First-principles data

r²SCAN+rVV10 gives Sn2Te3 (Pnma) a lattice constant a of 9.218 Å, a lattice constant b of 4.311 Å, a lattice constant c of 16.49 Å, a density of 6.288 g/cm³, a mean distance to the nearest neighbour of 2.952 Å and a mean spacing of the layers of 8.243 Å.
r²SCAN gives Al substituting for Mg (12-fold site) in Mg2Ge (P4/nmm) (1 in 16) a lattice constant a of 4.206 Å, a lattice constant c of 6.850 Å, a mean distance from the doped site to its 12 nearest neighbours of 2.957 Å and a change in volume per atom of -0.693 %.
r²SCAN predicts that MoIr2Co (Cmcm, No. 63) has a lattice constant a of 5.402 Å, a lattice constant b of 9.295 Å and a lattice constant c of 4.277 Å.
PBEsol gives Sb_Sn (next to 2 Ge and 2 Sn) in ordered Sn0.375Si0.125Ge0.5 (Pmm2, No. 25) (1 of 12 replaced) a lattice constant a of 4.220 Å, a lattice constant b of 4.247 Å, a lattice constant c of 11.98 Å, a mean distance from the doped site to its 4 nearest neighbours of 2.746 Å and a change in volume per atom of 0.569 %.
HSE06 gives S_O (1-fold site) in Bi2TiO5 (Cmc2_1, No. 36) (1 of 20 replaced) a lattice constant a of 16.43 Å, a lattice constant b of 5.688 Å, a lattice constant c of 5.689 Å, a mean distance from the doped site to its nearest neighbour of 2.246 Å and a change in volume per atom of 3.576 %.
PBEsol predicts that Ta3Co5 (Cmmm, No. 65) has a lattice constant a of 6.885 Å, a lattice constant b of 7.731 Å, a lattice constant c of 3.829 Å, a density of 13.65 g/cm³, a mean distance to the nearest neighbour of 2.510 Å and a mean distance from Ta to its 12 nearest neighbours of 2.651 Å.
r²SCAN+D3(BJ) gives Cl_S (site 1 of 2) in In8TeS2Se5 (P3m1, No. 156) (1 of 6 replaced) a lattice constant a of 4.048 Å, a lattice constant c of 33.68 Å, a mean distance from the doped site to its 3 nearest neighbours of 2.726 Å and a change in volume per atom of 0.972 %.
r²SCAN predicts that Co_Si in D03 Fe3Si (1 of 8 replaced) has a lattice constant a of 5.633 Å, a mean distance from the doped site to its 8 nearest neighbours of 2.420 Å and a change in volume per atom of 0.628 %.
r²SCAN predicts that Pb_Cu in SrCuAs (P6_3/mmc, No. 194) (1 of 8 replaced) has a lattice constant a of 4.287 Å, a lattice constant c of 8.820 Å, a mean distance from the doped site to its 3 nearest neighbours of 2.785 Å and a change in volume per atom of 4.922 %.
PBEsol predicts that Ag2TeS (Pc) has a lattice constant a of 4.159 Å, a lattice constant b of 5.460 Å and a lattice constant c of 8.602 Å.
PBEsol predicts that Mn substituting for Ru (site 2 of 2) in Ru3Ni2Al5 (P2/m) (16.7% Mn) has a lattice constant a of 6.475 Å, a lattice constant b of 3.011 Å, a lattice constant c of 6.466 Å, a mean distance from the doped site to its 14 nearest neighbours of 2.718 Å and a change in volume per atom of -0.363 %.
r²SCAN gives B4NP2As (Cm, No. 8) a lattice constant a of 5.755 Å, a lattice constant b of 3.015 Å and a lattice constant c of 10.57 Å.
r²SCAN gives Ga substituting for As in HfRhAs (Pnma) (1 in 8) a lattice constant a of 6.554 Å, a lattice constant b of 3.911 Å, a lattice constant c of 7.591 Å, a mean distance from the doped site to its 9 nearest neighbours of 2.663 Å and a change in volume per atom of 0.232 %.
r²SCAN predicts that Sr_La in La3Cu3Sb4 (I-43d, No. 220) (1 of 12 replaced) has a lattice constant a of 9.907 Å, a mean distance from the doped site to its 12 nearest neighbours of 3.318 Å and a change in volume per atom of 0.562 %.
r²SCAN predicts that Au_Ni in Pd2Ni2GeSi (P4mm, No. 99) (1 of 8 replaced) has a lattice constant a of 3.615 Å, a lattice constant c of 6.179 Å, a mean distance from the doped site to its 12 nearest neighbours of 2.668 Å and a change in volume per atom of 3.257 %.
r²SCAN gives Ge_In in Ca2Au3InAl4 (P-4m2, No. 115) (1 of 4 replaced) a lattice constant a of 4.344 Å, a lattice constant c of 10.90 Å, a mean distance from the doped site to its 4 nearest neighbours of 2.573 Å and a change in volume per atom of -0.919 %.
r²SCAN gives Nb_Sc (site 1 of 3) in Sc7P3 (P6_3mc, No. 186) (1 of 28 replaced) a lattice constant a of 8.937 Å, a lattice constant c of 5.672 Å, a mean distance from the doped site to its 3 nearest neighbours of 2.655 Å and a change in volume per atom of -0.891 %.
r²SCAN gives Fe_Pt in fluorite-type PtAl2 (Fm-3m, No. 225) (1 of 16 replaced) a lattice constant a of 5.898 Å, a mean distance from the doped site to its 8 nearest neighbours of 2.506 Å and a change in volume per atom of -0.343 %.
r²SCAN predicts that ZrTi5 (P-62m, No. 189) has a lattice constant a of 5.194 Å, a lattice constant c of 4.711 Å, a density of 4.986 g/cm³, a mean distance to the nearest neighbour of 2.910 Å and a shortest distance between two atoms of 2.895 Å.
r²SCAN+rVV10 predicts that P substituting for Se (next to 1 Pt and 2 Sn) in Sn2PtSe6 (C2/m) (1 in 18) has a lattice constant a of 13.27 Å, a lattice constant b of 3.816 Å, a lattice constant c of 8.647 Å, a mean distance from the doped site to its 3 nearest neighbours of 2.513 Å and a change in volume per atom of -3.323 %.
r²SCAN gives LiIrPb2O6 (R3, No. 146) a lattice constant a of 5.587 Å and a lattice constant c of 13.95 Å.
r²SCAN gives B2NP (Pmn2_1, No. 31) a lattice constant a of 2.881 Å, a lattice constant b of 5.066 Å and a lattice constant c of 4.744 Å.
r²SCAN predicts that Zn substituting for Cu (5-fold site) in Sr2Cu3InSn4 (P-4m2) (1 in 12) has a lattice constant a of 4.516 Å, a lattice constant c of 11.61 Å, a mean distance from the doped site to its 5 nearest neighbours of 2.768 Å and a change in volume per atom of 0.540 %.
r²SCAN predicts that Ca_Au in Au (Im-3m, No. 229) (1 of 32 replaced) has a lattice constant a of 3.293 Å, a mean distance from the doped site to its 8 nearest neighbours of 2.930 Å and a change in volume per atom of 1.397 %.
PBEsol gives Ta_Gd in Gd2BiO2 (I4/mmm, No. 139) (10% Ta doping) a lattice constant a of 3.860 Å, a lattice constant c of 12.99 Å, a mean distance from the doped site to its 4 nearest neighbours of 1.984 Å and a change in volume per atom of -4.295 %.
r²SCAN predicts that S_N (site 2 of 3) in Hf3Zr2TiN6 (P-3m1, No. 164) (1 of 24 replaced) has a lattice constant a of 3.203 Å, a lattice constant c of 15.76 Å, a mean distance from the doped site to its 6 nearest neighbours of 2.472 Å and a change in volume per atom of 2.090 %.
r²SCAN predicts that ScIrO4 (P21/c) has a lattice constant a of 7.388 Å, a lattice constant b of 5.118 Å and a lattice constant c of 7.171 Å.
r²SCAN predicts that SrCuP (P63/mmc) has a lattice constant a of 4.106 Å and a lattice constant c of 8.517 Å. Measurements on SrCuP (P63/mmc) find a = 4.146, c = 8.376 Å (X-ray diffraction).
r²SCAN gives Ca5MgGa2 (Fmmm) a lattice constant a of 11.45 Å, a lattice constant b of 11.45 Å and a lattice constant c of 15.48 Å.
r²SCAN gives Sn substituting for In in Sc2InN3 (Cmcm) (25% Sn) a lattice constant a of 4.562 Å, a lattice constant b of 13.60 Å, a lattice constant c of 4.550 Å, a mean distance from the doped site to its 6 nearest neighbours of 2.238 Å and a change in volume per atom of -0.421 %.
r²SCAN predicts that N substituting for C (site 3 of 4) in Si2C (Cm) (25% N) has a lattice constant a of 14.41 Å, a lattice constant b of 3.415 Å, a lattice constant c of 7.123 Å, a mean distance from the doped site to its nearest neighbour of 1.561 Å and a change in volume per atom of -0.690 %.
r²SCAN gives Sb_Si in SiWO5 (C2/c, No. 15) (1 of 4 replaced) a lattice constant a of 7.577 Å, a lattice constant b of 7.565 Å, a lattice constant c of 7.385 Å, a mean distance from the doped site to its 4 nearest neighbours of 1.939 Å and a change in volume per atom of 4.141 %.